## Zr4Si7 (P-4m2)
r2SCAN meta-GGA results
phonon-limited electrical resistivity at 300 K in the lowest-resistivity direction: 24.22 μΩ cm
resistivity anisotropy ρ_max/ρ_min: 7.58
phonon-limited resistivity at 77 K from the Ziman formula (r2SCAN): 2.90 μΩ cm
r2SCAN phonon-limited TCR at 300 K: 0.409 % per K
electron transport lifetime τtr at 300 K (Drude model, r2SCAN): 19.0 fs
r2SCAN plasma frequency: 2.75 eV

## Ga5PtCo4 (P4/m)
r2SCAN meta-GGA results
D_calc: 10.47 g/cm³
decomposition energy (negative if stable): 50 meV per atom
cohesive energy of the solid: 4.13 eV/atom
density of states at the Fermi level: 0.23 per eV per atom

## Al2CoCu3O6 (C2/m)
r2SCAN meta-GGA results
net magnetic moment μ: 0.0 μB per atom

## Gd2Ti2O7 (Fd-3m), element: Gd
harmonic phonons (r2SCAN+U, with PBEsol's Born charges) results
RMS displacement of Gd along one axis at 0 K (r2SCAN+U): 0.0378 Å
RMS displacement of Gd along one axis at 298 K (r2SCAN+U): 0.103 Å

## magnesium molybdate (Pna2_1)
r2SCAN+U results
modulus of rigidity: 23 GPa
E: 60 GPa

## Bi2NbRb7Sb2 (Pmn2_1)
Boltzmann equation in r2SCAN+rVV10 results
wave-like tunneling fraction of the lattice thermal conductivity at 300 K from r2SCAN with van der Waals corrections: 36 %
ratio of maximum to minimum directional lattice thermal conductivity at 300 K from the Boltzmann transport equation with the r2SCAN functional: 1.17
smallest principal value of the lattice thermal conductivity tensor at 300 K from the Boltzmann transport equation with r²SCAN: 0.26 W m⁻¹ K⁻¹
mean phonon Γ/ω (r2SCAN+vdW, 300 K): 4.1 %
r2SCAN BTE lattice thermal conductivity at 300 K, averaged over x, y and z: 0.28 W m⁻¹ K⁻¹

## Ga2Bi5Y2O11 (Aem2)
r2SCAN meta-GGA results
net magnetic moment μ: 0.0 μB per atom

## MgNaB4 (P6/mmm)
r2SCAN meta-GGA results
ΔEf: 0.0 eV/atom

## SnGeTe2 (Pmc21)
Boltzmann equation in r2SCAN+rVV10 results
fraction of the phonon thermal conductivity carried by interband tunneling at 300 K (r2SCAN BTE): 4.25 %
ratio of maximum to minimum directional lattice thermal conductivity at 300 K from the Boltzmann transport equation with the r2SCAN functional: 3.84
smallest principal value of the lattice thermal conductivity tensor at 300 K from the Boltzmann transport equation with r²SCAN: 0.72 W m⁻¹ K⁻¹
r2SCAN Boltzmann-equation mean phonon linewidth relative to frequency at 300 K: 1.68 %
r2SCAN BTE lattice thermal conductivity at 300 K, averaged over x, y and z: 1.61 W m⁻¹ K⁻¹

## Tl4Os7ThPr22 (P6_3mc)
r2SCAN meta-GGA results
remark: 4f moments left out
net magnetic moment μ: 0.0 μB per atom

## PtN2 (Pa-3), (302) surface
r2SCAN meta-GGA results
remark: perhaps lowered by a distortion
surface energy: 2.4 J/m2

## PaTlO3 (Pm-3m)
r2SCAN meta-GGA results
D_calc: 9.57 g/cm³
decomposition energy (negative if stable): -44 meV per atom
cohesive energy of the solid: 6.34 eV/atom

## TiFeBiSrO6 (R3)
r2SCAN+U, with HSE06's ε∞ results
highest Γ-point phonon frequency including LO–TO splitting: 779 1/cm

## Tl3Ca4Li (R-3m)
r2SCAN meta-GGA results
net magnetic moment μ: 0.0 μB per atom

## Au4Ag3Pd5 (P-4m2), (0 0 1) surface
r2SCAN meta-GGA results
surface energy: 1.3 J/m2

## IrRuBiTeSeS (P2_1)
HSE06 hybrid DFT results
calculated bandgap: 0.8 eV

## Fe4B6O13 (I-42m), temperature: 300
r2SCAN+U results
remark: without scattering by spins
lattice thermal conductivity along the most conductive direction at 300 K (BTE, r2SCAN+U): 4.42 W m⁻¹ K⁻¹
average κL at 300 K without isotope scattering (r2SCAN+U, phonon BTE): 4.41 W m⁻¹ K⁻¹
BTE-calculated LTC along the a axis at 300 K using r2SCAN+U: 4.42 W m⁻¹ K⁻¹
lattice contribution to the thermal conductivity along b at 300 K (Peierls–Boltzmann equation, r2SCAN with a Hubbard U correction): 4.42 W m⁻¹ K⁻¹
phonon thermal conductivity in the c direction at 300 K from the BTE with r2SCAN+U force constants: 4.25 W m⁻¹ K⁻¹

## TaYB4 (Pbam)
r2SCAN meta-GGA results
modulus of rigidity: 188 GPa
E: 438 GPa

## MnCrSe2 (C2/m), (20-1) surface
r2SCAN meta-GGA results
surface energy: 0.5 J/m2

## BaGa2H (P3m1)
DFT (PBEsol) results
modulus of rigidity: 35 GPa
E: 82 GPa

## Zn2TeS (Pna2_1), (0 1 0) surface
r2SCAN meta-GGA results
surface energy: 0.3 J/m2

## In3GaO6 (R3)
HSE06 hybrid DFT results
calculated minimum direct band gap: 3.13 eV
calculated Eg (with SOC): 3.06 eV
D_calc: 7.16 g/cm³
decomposition energy (negative if stable): 53 meV per atom

## tantalum nitride (I4_1md)
r2SCAN meta-GGA results
volume per atom: 11 Å^3/atom
measured: TaN (P6/mmm): volume 11.28 Å³/atom (diffraction)

## TiHg2O4 (Fddd)
r2SCAN+U results
bulk modulus B: 53 GPa

## AlGaTl2Te4 (I-42m), temperature: 600, bands: hse06, carriers: electrons, doping: 19
strained cells' levels (r2SCAN, without spin-orbit coupling) results
electron deformation potential: 3.9 eV

## PbAs2Te4 (C2/c), (1 0 0) surface
r2SCAN+rVV10 results
surface energy: 0.3 J/m2

## AuLa2LiO6 (P2_1/c)
r2SCAN meta-GGA results
bulk modulus B: 104 GPa

## fergusonite yttrium niobate
HSE06, on the structure from r2SCAN, of the electrons alone, at long wavelengths results
HSE06 refractive index: 2.059
birefringence at the HSE06 level: 0.101

## MoWN (Pbcm)
r2SCAN meta-GGA results
net magnetic moment μ: 0.0 μB per atom

## VTiMgN3 (P6_3mc)
r2SCAN meta-GGA results
D_calc: 4.96 g/cm³
decomposition energy (negative if stable): 34 meV per atom
cohesive energy of the solid: 5.70 eV/atom
density of states at the Fermi level: 0.03 per eV per atom

## AlGaTc2Si2 (C2)
HSEsol results
remark: without LO-TO splitting
highest Γ-point phonon frequency: 476 1/cm

## T′-lanthanum cuprate (I4/mmm), temperature: 300
Boltzmann equation in the hybrid HSE06 results
remark: without scattering by spins, k-mesh untested
average lattice thermal conductivity at 300 K (HSE06): 7.2 W m⁻¹ K⁻¹
lowest directional lattice thermal conductivity at 300 K from the Boltzmann transport equation with HSE06: 4.54 W m⁻¹ K⁻¹
κL,max/κL,min at 300 K (HSE06, BTE): 1.88